- Cd3Be3S2Se4 [P3m1]: r²SCAN+D3(BJ)-ATM mean atomic volume 21 A^3/atom
- PbSn [Pmma]: DFT (r2SCAN) mean atomic volume 39 A^3/atom
- Ni2Te [P6_3/mmc]: r²SCAN+rVV10 mean atomic volume 15 A^3/atom
- Y6InBiO2 [Fm-3m]: DFT (LDA) mean atomic volume 20 A^3/atom
- inverse Heusler Fe2CoSi: DFT (LDA) mean atomic volume 10 A^3/atom
- Sr2PdAuN [P4/mmm]: DFT (PBEsol) mean atomic volume 22 A^3/atom
- In8PAs3Sb4 [R3m]: PET-MAD-S 1.6 (machine-learned potential) mean atomic volume 31 A^3/atom
- La2Mn4AlGa3C2 [I4mm]: MACE-MPA-0 (machine-learned potential) mean atomic volume 15 A^3/atom
- SrFePtP2 [I-4m2]: optB88-vdW mean atomic volume 18 A^3/atom
- NaCl-type calcium telluride: PET-OMAD-S (machine-learned potential) mean atomic volume 31 A^3/atom [experiment: volume 31.93 Å³/atom (diffraction)]
- ordered Sr0.75Ca0.25Br2 [I4/mmm]: DFT (r2SCAN) mean atomic volume 33 A^3/atom
- Rb2AuCl [Cmcm], uniaxial strain ε = -1.2% along [010]: hybrid DFT (HSE06) mean atomic volume 38 A^3/atom
- MgLaCo2P2 [P-3m1]: DFT (r2SCAN) mean atomic volume 16 A^3/atom
- CuAu2SbSe4 [I-4]: PET-OMat-S (machine-learned potential) mean atomic volume 26 A^3/atom
- GaAlInB2N5 [Cm], biaxially strained by -0.8% in the (001) plane: PET-OMat-S (machine-learned potential) mean atomic volume 10 A^3/atom
- Ti2W [I4/mmm], +1.5% biaxial strain in the (001) plane: SevenNet-0 (machine-learned potential) mean atomic volume 16 A^3/atom
- orthorhombic nickel monosilicide [Pnma], uniaxial strain ε = -2% along [100]: HSE12 mean atomic volume 12 A^3/atom [experiment: unstrained NiSi (Pnma): volume 12.15 Å³/atom (diffraction)]
- Ge8SSe6Te [Cmmm]: DFT (r2SCAN) mean atomic volume 22 A^3/atom
- In3Al2P2Sb3 [R3m], +3% biaxial strain in the (0001) plane: DFT (PBEsol) mean atomic volume 30 A^3/atom
- VIn3O4Cl4 [Fmm2]: rVV10 mean atomic volume 19 A^3/atom
- Pb3SiGe4 [Pmm2]: DFT (r2SCAN) mean atomic volume 29 A^3/atom
- HgCu4 [I4/m], uniaxial strain ε = +1% along [110]: DFT (r2SCAN) mean atomic volume 13 A^3/atom
- Sc3TiN4 [Cmmm]: DFT (r2SCAN) mean atomic volume 11 A^3/atom
- BeZnO2 [I-42d], biaxially strained by +1% in the (100) plane: DFT (r2SCAN) mean atomic volume 9 A^3/atom
- Li4CaN2 [I4_1/amd]: DFT (r2SCAN) mean atomic volume 13 A^3/atom
- Tl2CdF4 [I4/mmm]: PET-MAD-S 1.6 (machine-learned potential) mean atomic volume 19 A^3/atom
- AlGeTe3 [P-31m]: r²SCAN+rVV10+SOC mean atomic volume 30 A^3/atom
- Ca4NPTe [Cmcm]: DFT (LDA) mean atomic volume 23 A^3/atom
- wolframite-type gallium tantalate [P2/c]: DFT (r2SCAN) mean atomic volume 11 A^3/atom
- ordered Sr0.5Ca0.5Sb2 [P-1]: PET-OMat-S (machine-learned potential) mean atomic volume 31 A^3/atom
- Rh5Cu [P4/mmm]: HISS mean atomic volume 13 A^3/atom
- stannite-type copper zinc tin sulfide: BEEF-vdW mean atomic volume 21 A^3/atom [experiment: Cu2ZnSnS4 (I-4): volume 20.02 Å³/atom (293 K, diffraction)]